Calculated properties

| compound | symmetry | case | theory | remark | net magnetic moment μ [μB per atom] | lab value |
|---|---|---|---|---|---|---|
| Pd2Co | Cmcm | ↑↑ spin arrangement | OFR2 | - | 0.90 | - |
| Bi2RuKO6 | R3 | (0001) biaxial strain, ε∥ = -3.6%, ε⊥ = 0 | r²SCAN | - | 0.23 | - |
| Al3Cu8CoTi4 | P4/mmm | at a pressure of 8 GPa | PBEsol+SOC | - | 0.20 | - |
| Heusler Co2FeGe | Fm-3m | - | GGA-PBEsol | - | 1.34 | saturation moment per atom 1.385 μB (full-Heusler) |
| cubic Laves phase Al2Pu | - | - | HISS | not the ground state | 1.94 | - |
| FePu2 | P-62m | - | GGA-PBEsol | doubtful | 3.10 | - |
| Fe3Mn | R-3m | +2.4% axial strain in the [0001] direction | GGA-PBEsol | - | 1.80 | - |
| VNiCo4S8 | R3m | - | OFR2 | - | 0.19 | - |
| MnGeSe4 | C2/m | lattice parameters set to MnGeS4 values | MS0 | - | 0.46 | - |
| Fe3GaIn2 | P4/mmm | - | LDA | doubtful: it relaxed to a cell whose proportions differ from the given one's by over 8% | 0.60 | - |
| Cs2CrClBr5 | I4mm | - | r2SCAN+SOC | - | 0.25 | - |
| CuGeF4 | C2/c | at a pressure of 3 GPa | LDA | - | 0.17 | - |
| Ir5Co | Amm2 | spins up-up-down-down | BLYP | - | 0.00 | - |
| RuNaO3 | R-3c | - | WC | not the ground state | 0.12 | - |
| PuS | Pm-3m | - | PBEsol+SOC | - | 2.71 | - |
| AgNi3 | Pm-3m | - | r2SCAN+SOC | - | 0.43 | - |